Simulation summary

reidite (zirconium(IV) silicate) (space group I4_1/a) ((001) in-plane biaxial strain of +2.4%) was studied in TASK, where its calculated minimum direct band gap equals 5.314 eV.
lead(II) zirconate (PbZrO3) (space group R-3) was studied in HSE06 (remark: doubtful: it relaxed to a cell whose proportions differ from the given one's by over 8%), where its calculated band gap E_g equals 4.05 eV.
Within r2SCAN, RbLiSnCl6 (space group P312) is found to have a volume per atom of 30.1 Å³ per atom.
barium monosulfide (BaS) (space group R3m) was studied in HSE06, where its calculated band gap E_g equals 3.21 eV. As measured, BaS (Fm-3m) has a band gap of 3.78 eV.
Within PBEsol, cadmium selenogallate (CdGa2Se4) (space group P-42m) is found to have a lowest zone-center optical phonon frequency (negative if imaginary) of 57.42 cm^-1.
Within PBEsol, HfMoTaW (space group P4mm) is found to have an elastic stiffness coefficient c13 of 157.1 GPa, an elastic stiffness coefficient c33 of 294.9 GPa, an elastic stiffness coefficient c44 of 48.50 GPa, an orientationally averaged unscreened plasma frequency of 7.569 eV, a basal-plane Drude plasma energy ħω_p of 7.651 eV and a c-axis unscreened plasma energy of 7.403 eV.
Within PET-OMat-S (machine-learned potential), IrMo3 (space group Pm-3n) (under uniaxial strain of +1% in the [111] direction) (remark: without LO-TO splitting) is found to have an ω_max(Γ) of 262 cm^-1.
Within LDA, AlGaIr2 (space group P4/mmm) is found to have an elastic stiffness coefficient c13 of 239.5 GPa, an elastic stiffness coefficient c33 of 310.7 GPa, an elastic stiffness coefficient c44 of 107.6 GPa, a Poisson's ratio (Voigt–Reuss–Hill average) of 0.380, an aggregate compressional wave velocity V_P of 4.860 km/s and a transverse sound velocity v_t of the polycrystalline aggregate of 2.136 km/s.
BrIO2Sc2 (space group C2/m) was studied in HSE06+D3(BJ) (remark: doubtful: the cell and its end members may not have kept one structure), where its energy relative to the composition-weighted average of ScOI and ScOBr in their C2/m forms equals 16.01 meV per atom.
Within r2SCAN+rVV10, Ba2Ca4HfO8 (space group I4/mmm) is found to have a volume per atom of 16.8 Å³ per atom.
Ti6Al2N (space group P-3m1) was studied in PET-OMat-S (machine-learned potential), where its elastic stiffness coefficient c44 equals 70.70 GPa, its Poisson's ratio (Voigt–Reuss–Hill average) equals 0.265, its aggregate compressional wave velocity V_P equals 7.133 km/s, its transverse sound velocity v_t of the polycrystalline aggregate equals 4.031 km/s and its Debye temperature Θ_D from the average sound velocity equals 539.2 K.
Ag4NbPt (space group F-43m) was studied in r2SCAN, where its theoretical density equals 11.62 g/cc, its ⟨d_NN⟩ equals 2.779 Å, its length of lattice vector a equals 7.438 Å and its mean distance between the silver site and the 6 closest atoms equals 2.630 Å.
calcium monosulfide (CaS) (space group R3m) was studied in PBEsol, where its volume per atom equals 22.7 Å³ per atom. In the lab, CaS (Fm-3m) shows a volume of 23.03 Å³/atom (diffraction).
Within r2SCAN+D3(BJ), HfPtSe6Sn (space group R3) (4.5 GPa) is found to have a ΔV/V_0 of -10.14 %.
Within HSEsol, CNNb2Zr2 (space group P2/m) (keeping the Zr2Mo2CN lattice) is found to have an average DOS within approximately ±0.2 eV of the Fermi level of 0.317 states/eV per atom.
Al2LuO6Sc (space group R3) was studied in r2SCAN, where its highest Γ-point phonon frequency of the simulation cell equals 740.5 cm^-1 and its energy relative to the composition-weighted average of LuSc3O6 and LuAl3O6 in their R3 forms equals -21.34 meV per atom.
Within r2SCAN+SOC, AuPdSn (space group P4/nmm) is found to have an average DOS within approximately ±0.2 eV of the Fermi level of 0.441 states/eV per atom.
Within r2SCAN-L, zincblende cadmium monosulfide (space group F-43m) ((110) in-plane biaxial strain of +1%) is found to have a calculated minimum direct band gap of 1.250 eV. Measurements on unstrained CdS (sphalerite, F-43m) find a band gap of 2.4 eV.
Cu2Ga2ScY (space group P-3m1) (6 GPa) was studied in HSEsol, where its calculated band gap E_g equals 0.00 eV.
niobium(IV) telluride (NbTe2) (space group R3m) was studied in HSE06+D3(BJ) (remark: without LO-TO splitting), where its ω_max(Γ) equals 275 cm^-1. As measured, NbTe2 (monoclinic distorted 1T, C2/m) has a highest zone-centre phonon of 254.1 cm⁻¹ (Raman spectroscopy).
Ba3CoN2O (space group P4/mmm) was studied in HLE17, where its total magnetic moment per atom equals 0.43 μ_B/atom.
Pb2CGe (space group P63mc) was studied in LAK, where its calculated band gap E_g equals 0.00 eV.
Within MACE-MPA-0 (machine-learned potential), burnt lime (CaO) is found to have a volume per atom of 14.1 Å³ per atom. In the lab, CaO (Fm-3m) shows a volume of 13.97 Å³/atom (293 K, diffraction).
Ga3SSe (space group P2/m) was studied in r2SCAN, where its theoretical density equals 5.255 g/cc, its ⟨d_NN⟩ equals 2.607 Å, its length of lattice vector a equals 6.556 Å, its unit-cell parameter b equals 3.744 Å, its cell length c equals 8.537 Å and its conventional unit cell angle β equals 105.1 degrees.
F6FeMg (space group R-3) ((0001) in-plane biaxial strain of +0.8%) was studied in r2SCAN, where its theoretical density equals 3.300 g/cc, its ⟨d_NN⟩ equals 1.852 Å, its shortest Mg–neighbor distance in the first coordination shell equals 1.984 Å and its longest Mg–neighbour distance in the first coordination sphere equals 1.984 Å.
InPdZr (space group P6_3/mmc) was studied in HSE12s, where its average DOS within approximately ±0.2 eV of the Fermi level equals 0.488 states/eV per atom.
A15 vanadium-gallium (applied [110]–[001] shear of +5.4%) was studied in PBEsol (remark: without LO-TO splitting), where its ω_max(Γ) equals 272 cm^-1.
Within HLE16, Mg2SiTe4 (space group I-42m) is found to have a CBM effective mass of 1.11 m_e.
GeSSe (space group Cc) was studied in MS1 (remark: doubtful), where its hole effective mass (harmonic mean over directions) equals 0.687 m_e.
rocksalt magnesium selenide (space group Fm-3m) (3 GPa) was studied in PBEsol, where its volume per atom equals 19.4 Å³ per atom.
Br6LaNaSr (space group P3) was studied in MACE-MPA-0 (machine-learned potential), where its ΔH_f equals -2.12 eV per atom.
Within r2SCAN, LiNa2Se3 (space group Cm) is found to have a calculated minimum direct band gap of 1.476 eV.